First-principles data

PBE0@PBE gives WO3 (R-3c, no. 167) a calculated Eg of 2.73 eV. As measured, WO3 (P21/c) has a band gap of 2.7 eV (n-type).
GGA-PBE predicts that rhombohedral Ba2BiTaO6 (ε_biax = +1.6% in the (0001) plane) has a calculated Eg of 2.48 eV. When Ba2BiTaO6 (R-3) is measured, the band gap is 3.2 eV (film, 40 nm, optical absorption).
HSE06@PBE gives ordered CdS0.5Se0.25Te0.25 (Cm, no. 8) (uniaxial strain ε = +3% along [010]) a calculated Eg of 1.36 eV.
PBE0@PBE gives cubic AlLaO3 (uniaxial strain ε = +3% along [110]) a calculated Eg of 5.50 eV. In the lab, unstrained AlLaO3 (R-3c) shows a band gap of 5.6 eV (single crystal, optical measurement).
GGA-PBE predicts that CSi11 (P3m1) has a calculated Eg of 0.00 eV.
PBE+D3(BJ) predicts that ordered SnS1.5Se0.5 (P3m1, no. 156) (ε_biax = -1% in the (0001) plane) has a calculated Eg of 0.52 eV.
GGA-PBEsol predicts that a free-standing 2D crystal of SnPtS4 (ε_biax = +2.4% in plane) has a calculated Eg of 1.31 eV.
PW91 predicts that PtNi3Al4 (P4/mmm, no. 123) (ε_biax = +2% in the (100) plane) has a calculated Eg of 0.00 eV.
GGA-PBEsol predicts that CaVS3 (P4mm, no. 99) (spin-paired calculation) has a calculated Eg of 0.00 eV.
AM05 gives ordered Cs2Na0.5Li0.5SbCl6 (I4/mmm, no. 139) (uniaxial strain ε = -2% along [001]) a calculated Eg of 0.98 eV.
DFT-LDA gives Cu2O (Pn-3m) (at 4 GPa) a calculated Eg of 0.61 eV. Experimentally, Cu2O (Pn-3m) at ambient pressure has a band gap of 2.0 eV (0 K).
HSE gives InNbC2 (P63mc) a calculated Eg of 0.95 eV.